Calculated properties

When hematite (Fe2O3) is calculated with HSE06, the cell volume per atom is 10.0 Å^3/atom. Experimentally, it has a volume of 10.06 Å³/atom (diffraction).

When triclinic FeVO4 (space group #2) is calculated with r²SCAN+U+rVV10, the cell volume per atom is 12.8 Å^3/atom. In experiments on it, the volume is 12.85 Å³/atom (diffraction).

When cubic Ca3YF9 (calcium yttrium fluoride) (space group #221) is calculated with r²SCAN+rVV10, the cell volume per atom is 12.7 Å^3/atom.

We ran r²SCAN on triclinic Ir5Si4 (iridium silicide) (space group #2) and found that its cell volume per atom is 14.6 Å^3/atom.

When tetragonal antiperovskite Cr3AsN is calculated with r²SCAN, the cell volume per atom is 11.9 Å^3/atom. As measured, Cr3AsN (I4/mcm) has a volume of 11.59 Å³/atom (diffraction).

We ran r²SCAN on hexagonal Mn7Ge4 (manganese germanide) (space group #194) and found that its cell volume per atom is 14.7 Å^3/atom.

When Cd2Sn5Te8 (space group R-3m) is calculated with r²SCAN, the cell volume per atom is 33.6 Å^3/atom.

We ran PBEsol on cubic CoS (cobalt sulfide) (space group #216) and found that its cell volume per atom is 14.6 Å^3/atom. When CoS (P63/mmc) is measured, the volume is 12.66 Å³/atom (diffraction).

We ran r²SCAN on orthorhombic Ba-Cu-Al compound BaCu11Al2 (space group #72) and found that its cell volume per atom is 14.4 Å^3/atom.

We ran r²SCAN on tetragonal Cr3SnN (chromium tin nitride) (space group #115) and found that its cell volume per atom is 13.9 Å^3/atom.

We ran r²SCAN on rhombohedral Zr3Hg2N2 (zirconium mercury nitride) (space group #166) and found that its cell volume per atom is 16.3 Å^3/atom.

When K4TiSiAs4 (space group I222) is calculated with r²SCAN+rVV10, the cell volume per atom is 29.2 Å^3/atom.